| formula | space group | system | measured | functional | remark | result |
|---|---|---|---|---|---|---|
| Sc3Zr | Pmmn | - | - | r2SCAN meta-GGA | - | DOS within ~0.4 eV of EF 1.462 states/eV per atom; shear modulus (VRH average) 34.71 GPa; VRH Young's modulus 88.39 GPa; ν_VRH 0.273; longitudinal sound velocity vl (polycrystalline) 5.363 km/s; transverse elastic wave velocity in the polycrystal 2.996 km/s |
| titanium carbide Ti₂C | P-62m, hexagonal | - | - | revTPSS | - | DOS within ~0.4 eV of EF 0.691 states/eV per atom |
| MoVS₃Se | - | I atom occupying a S lattice site (I(S)) (site 2 of 3) in a sheet, 16.7% I-doped | - | HSE06 hybrid DFT | - | DOS within ~0.4 eV of EF 0.245 states/eV per atom |
| tetragonal Pt₃Al | P4/mbm, tetragonal | Ru atom occupying an Al lattice site (Ru(Al)), sublattice concentration 1/8 | - | GGA-PBEsol | - | DOS within ~0.4 eV of EF 0.713 states/eV per atom; spin polarization P close to the Fermi level 4.08 %; total magnetization of the cell 3.226 μ_B; max. atomic spin moment ms 1.650 μ_B |
| iron boride FeB | Cmcm, orthorhombic | - | FeB (Pnma): ordered moment 1.1 μB (for Fe, 4 K, magnetisation) | r²SCAN-L | - | DOS within ~0.4 eV of EF 0.614 states/eV per atom; spin polarization P close to the Fermi level -46.78 %; max. atomic spin moment ms 1.755 μ_B |
| Th3P4-type La₃Te₄ | - | S atom occupying a Te lattice site (S(Te)), sublattice concentration 1/16 | - | OFR2 | - | DOS within ~0.4 eV of EF 0.824 states/eV per atom |
| hafnium titanium silicide HfTi₂Si₂ | P4/mbm, tetragonal | neutral interstitial C atom (Cᵢ), 30-atom supercell | - | HSE06 hybrid DFT | - | DOS within ~0.4 eV of EF 0.451 states/eV per atom |
| barium copper oxide Ba₂CuO₃ | Immm, orthorhombic | - | - | AM05 | - | DOS within ~0.4 eV of EF 0.127 states/eV per atom |
| MnSnSb₂O₈ | Cmmm, orthorhombic | neutral O vacancy (V(O)) (next to 1 Mn, 1 Sb and 1 Sn), 24-atom supercell | - | WC | not the ground state | DOS within ~0.4 eV of EF 0.173 states/eV per atom; spin polarization P close to the Fermi level 54.04 %; total magnetization of the cell 9.334 μ_B; max. atomic spin moment ms 4.379 μ_B |
| NbW₃Se₅Te₃ | P3m1, trigonal | - | - | optB88-vdW | - | DOS within ~0.4 eV of EF 0.258 states/eV per atom |
| strontium iron cobalt oxide Sr₃Fe₂CoO₉ | P-3m1, trigonal | La atom occupying a Sr lattice site (La(Sr)) (site 1 of 2), sublattice concentration 1/9 | - | r2SCAN meta-GGA | - | DOS within ~0.4 eV of EF 0.221 states/eV per atom; spin polarization P close to the Fermi level -23.21 %; total magnetization of the cell 29.01 μ_B; max. atomic spin moment ms 3.133 μ_B |
| Al3N2As | P3m1 | neutral As vacancy (site 2 of 2), 48-atom cell | - | HSE06 hybrid DFT | - | DOS within ~0.4 eV of EF 0.065 states/eV per atom |
| strontium nickel aluminum germanide Sr₃NiAl₃Ge₂ | P-62m, hexagonal | Sn atom occupying an Al lattice site (Sn(Al)), 16.7% Sn-doped | - | LDA (VWN) | - | DOS within ~0.4 eV of EF 0.413 states/eV per atom |
| CaLa2Zn3 | P4/mmm | Li substituting for Zn (next to 4 Ca and 4 La), 1 in 12 | - | r²SCAN+SOC | - | DOS within ~0.4 eV of EF 0.774 states/eV per atom |
| intermetallic Ti₂TaSn | P4₂/mmc, tetragonal | neutral Ti vacancy (V(Ti)), 32-atom supercell | - | r2SCAN meta-GGA | - | DOS within ~0.4 eV of EF 1.224 states/eV per atom |
| niobium iridium silicide Nb₂IrSi₂ | C2/m, monoclinic | Bi atom occupying a Si lattice site (Bi(Si)) (next to 1 Ir, 7 Nb and 1 Si), sublattice concentration 1/12 | - | HSE06 hybrid DFT | - | DOS within ~0.4 eV of EF 0.336 states/eV per atom |